DFT results

With r2SCAN, we obtain for TaNb5Mo6 in Immm a volume of 17 Å³ per atom. Calculations on PbSO3 in P21/m with r2SCAN yield a calculated smallest direct gap of 3.781 eV. Calculations on MgTlO6Br in P-31c with MACE-MPA-0 (machine-learned potential) yield a transverse speed of sound in a polycrystal of 2.547 km/s and an elastic Debye temperature of 370.0 K. Calculations on Pd7Al in I4/mmm (+1.6% equibiaxial strain in (001)) with LAK yield a density of states within about 0.2 eV of the Fermi level of 1.030 states/eV per atom. Calculations on MoTaS4 in P-6m2 (on the lattice of MoReS4) with rev-vdW-DF2 yield a reflectance at 589 nm of 34.85 %, a refractive index at 589 nm of 3.797, an extinction coefficient at 589 nm of 0.550, a refractive index at 193 nm of 2.070 and an extinction coefficient at 193 nm of 2.348. Calculations on TaNb2P3 in Immm (under 3 GPa pressure) with PET-OMat-S (machine-learned potential) yield a volume of 16 Å³ per atom. Calculations on D022 ZrAl3 in I4/mmm with HSE06 yield a volume of 17 Å³ per atom. With PBEsol+DMFT, we obtain for SmCo2P2 in I4/mmm (uniaxial strain ∥ [001]: -1.6%) a largest lasting moment of a d shell in the paramagnet of 0.375 μB, a largest instantaneous moment of a d shell of 1.390 μB and a mass enhancement of the quasiparticles of 1.711. With SevenNet-l3i5 (machine-learned potential), we obtain for Mn2Hg2STe3 in R3m (remark: not the ground state) a shear modulus (Hill average) of 11.62 GPa, a Young's modulus (Hill average) of 31.68 GPa, an elastic constant C11 of 53.02 GPa, an elastic constant C12 of 29.43 GPa, an elastic constant C13 of 28.74 GPa and an elastic constant C33 of 70.61 GPa. Calculations on NOClF4 in I4cm (at 2 GPa) with HSE06+D3 yield a calculated smallest direct gap of 3.820 eV. Experimentally, unstrained PdSe2 (Pbca) has a band gap of 0.4 eV (powder, resistivity). With HSE06, we obtain for PdSe2 in Pa-3 (uniaxial strain ∥ [010]: -1%) a calculated band gap of 0.0 eV. With r2SCAN, we obtain for CsSrH3 in Pm-3m a calculated smallest direct gap of 3.267 eV. Calculations on HfZr2Ge2 in P3m1 with PBEsol yield a density of states within about 0.2 eV of the Fermi level of 0.554 states/eV per atom. With r2SCAN, we obtain for Pu3Al in P4mm a density of states within about 0.4 eV of the Fermi level of 1.349 states/eV per atom and a largest spin moment on one atom of 4.463 μB. Calculations on C15 PuNi2 in Fd-3m with MACE-MPA-0 (machine-learned potential) (remark: doubtful: the cell is unstable against strain in DFT) yield a longitudinal speed of sound in a polycrystal of 4.003 km/s, a transverse speed of sound in a polycrystal of 1.993 km/s and an elastic Debye temperature of 269.3 K. Calculations on Ag2CuAu9 in C2/m with HISS+SOC (remark: doubtful) yield a density of states within about 0.4 eV of the Fermi level of 0.214 states/eV per atom. With PBEsol, we obtain for Cu2ZnGeTe4 in I-42m a volume of 27 Å³ per atom. Calculations on Y3ScGa2Se6 in Cm with r2SCAN yield a lattice constant a of 6.988 Å, a lattice constant b of 12.06 Å, a lattice constant c of 7.297 Å, a density of 5.269 g/cm³, a mean distance to the nearest neighbour of 2.807 Å and a β of the conventional cell of 108.6 °. With HSE12, we obtain for CsTlIn2ICl3 in Pm (in the unit cell of RbTlIn2ICl3) a calculated band gap of 3.0 eV. Calculations on Sr3MgFe2O9 in P-3m1 (in the unit cell of Ba3MgFe2O9) with PBEsol yield a calculated smallest direct gap of 0.592 eV. Calculations on Ag2CdGeSSe3 in Amm2 with HSE06 yield a density of 5.399 g/cm³, a mean distance to the nearest neighbour of 2.426 Å, a lattice constant a of 8.191 Å, a lattice constant b of 8.292 Å and a lattice constant c of 12.13 Å. With WC, we obtain for 211 MAX phase Nb2AlC (under +2.4% shear between [1-100] and [11-20]) a density of states within about 0.2 eV of the Fermi level of 0.400 states/eV per atom. Calculations on B4Al2PSb5 in P3m1 with PET-OMAD-S (machine-learned potential) yield a shear modulus (Hill average) of 48.26 GPa, a Young's modulus (Hill average) of 121.1 GPa, an elastic constant C11 of 142.0 GPa, an elastic constant C12 of 52.74 GPa, an elastic constant C13 of 37.63 GPa and an elastic constant C33 of 203.5 GPa. With optB88-vdW, we obtain for Sn3Ge7Pb2 in Cm an energy of formation of 0.2 eV per atom.